crystal, space group, case, functional, remark, result, measured
monoclinic Lu2AlNbO7, #8, "(001) biaxial strain, ε = +1.6%", vdW-DF-cx, doubtful, m_e* 2.57 m_e, -
In4AlP4Sb, Imm2, -, MGGAC, doubtful, directionally averaged hole effective mass (harmonic mean) 0.293 m_e, -
tetragonal Mg2Hg3S5, #119, -, PET-OMAD-S (machine-learned potential), -, bulk elastic modulus 57 GPa, -
hexagonal Hf3Co2Cu3, #189, -, AM05, -, electronic DOS in a window of about ±0.2 eV centered on the Fermi energy 0.777 states/eV per atom, -
triclinic C4H10Br2CuN10, #2, under 4 GPa pressure, DFT (LDA), -, highest spin moment of any atom 0.476 μ_B, -
RuPd3Co2Si3, Amm2, -, DFT (r2SCAN), -, theoretical density 8.706 g/cm^3; nearest-neighbor distance averaged over all atoms 2.385 Å; length of lattice vector a 3.623 Å; b-axis length 10.43 Å; cell length c 6.283 Å; average distance from the Co site to its 12 nearest neighbors 2.619 Å, -
monoclinic Si4CSn3, #8, -, DFT-PBEsol, -, formation energy 0.3 eV atom⁻¹, -
NaAu3VTe4, P-43m, -, DFT (r2SCAN), -, theoretical density 7.154 g/cm^3; nearest-neighbor distance averaged over all atoms 2.705 Å; length of lattice vector a 6.485 Å; average distance from the V site to its 4 nearest neighbors 2.618 Å, -
Br, Cmce, -, GW (G0W0 from r2SCAN), -, calculated E_gap 3.1 eV, -
monoclinic Sc3Ag3Te2Se4, #12, strained +1.12% in shear between [001] and [010], BLYP, -, calculated minimum direct band gap 1.017 eV, -
rhombohedral Sn5SiC4, #160, -, r2SCAN+rVV10, -, cell volume per atom 17 Å³/atom, -
orthorhombic Mg3Y3Hg3TlIn2, #44, -, DFT (r2SCAN), -, cell volume per atom 24 Å³/atom, -
NiCo3Al4, P4/mmm, -, DFT-PBEsol, -, bulk elastic modulus 187 GPa, -
trigonal NaLi2AcP2, #164, +0.8% strain applied along the [0001] axis, hybrid DFT (HSE06), -, cell volume per atom 20 Å³/atom, -
gupeiite (triiron silicide), -, -, TM, -, calculated E_gap 0.0 eV, "band gap = 0 eV (metallic, no gap)"
orthorhombic CsAlSe2, #71, under 8 GPa pressure, TPSS, -, cell volume per atom 26 Å³/atom, -
tetragonal ZrIn3, #139, -, DFT-PBEsol, -, elastic stiffness constant C13 46.70 GPa; elastic stiffness constant C33 153.0 GPa; elastic stiffness constant C44 54.77 GPa; isotropic Poisson ratio (VRH) 0.240; polycrystalline longitudinal elastic wave velocity v_l 4.411 km s⁻¹; isotropic aggregate V_S 2.578 km s⁻¹, -
rhombohedral Ga4Y3N7, #160, -, PET-OMat-S (machine-learned potential), -, formation energy -0.7 eV atom⁻¹, -
orthorhombic PtGeS, #29, -, MACE-MPA-0 (machine-learned potential), -, Voigt–Reuss–Hill shear modulus 67.38 GPa; Young's modulus (Voigt–Reuss–Hill average) 176.6 GPa; isotropic Poisson ratio (VRH) 0.311; polycrystalline longitudinal elastic wave velocity v_l 5.084 km s⁻¹; isotropic aggregate V_S 2.665 km s⁻¹; Debye temperature from elastic constants 341.9 K, -
CBr4, Cmc21, -, rev-vdW-DF2, -, cell volume per atom 31 Å³/atom, CBr4 (C2/c): volume = 31.88 Å³/atom (diffraction)
orthorhombic CuAlSTe, #24, -, DFT-PBEsol, -, directionally averaged hole effective mass (harmonic mean) 0.321 m_e, -
tetragonal CoPd2PtNi4, #123, -, DFT (LDA), -, electronic DOS in a window of about ±0.2 eV centered on the Fermi energy 1.424 states/eV per atom; spin polarization ratio near the Fermi energy -64.72 %; highest spin moment of any atom 1.869 μ_B; orbital magnetic moment of the most magnetic element 0.096 μ_B, -
paraelectric lithium niobate, #167, -, PET-OMat-S (machine-learned potential), -, cell volume per atom 11 Å³/atom, volume = 10.29 Å³/atom (diffraction)
monoclinic Cd3Zn2Te4Se, #8, under 3 GPa pressure, DFT (r2SCAN), -, directionally averaged hole effective mass (harmonic mean) 0.238 m_e, -
Y3In2N5, Immm, -, rSCAN, -, calculated E_gap 1.3 eV, -
triclinic C4H15B11Br6Sn, #2, -, PBEsol+D3(BJ), doubtful, directionally averaged hole effective mass (harmonic mean) 2.841 m_e, -
orthorhombic Pt3Al, #65, -, optB88-vdW, doubtful: it includes the strain energy of another functional's geometry, formation energy -0.6 eV atom⁻¹, Pt3Al (P4/mbm): formation enthalpy = -280 kJ/mol (quoted from the de Boer 1988 and Pretorius 1991 compilations)
orthorhombic zinc metavanadate, #38, -, DFT (r2SCAN), -, cell volume per atom 15 Å³/atom, ZnV2O6 (C2): volume = 11.07 Å³/atom (diffraction)
tetragonal Na2HgGeS4, #121, -, DFT-PBEsol, -, directionally averaged hole effective mass (harmonic mean) 1.434 m_e; Voigt–Reuss–Hill shear modulus 5.69 GPa; Young's modulus (Voigt–Reuss–Hill average) 16.27 GPa; elastic stiffness constant C11 46.42 GPa; elastic stiffness constant C12 38.95 GPa, -
monoclinic AlB3N3As, #6, -, hybrid DFT (HSE06), doubtful: it includes the strain energy of another functional's geometry, formation energy -0.6 eV atom⁻¹, -
orthorhombic V2WC2, #36, -, MS-B86bl, doubtful: it includes the strain energy of another functional's geometry, formation energy -0.3 eV atom⁻¹, -
Zr2S3, C2/m, -2.25% uniaxial strain along [100], BLYP, -, calculated E_gap 0.0 eV, -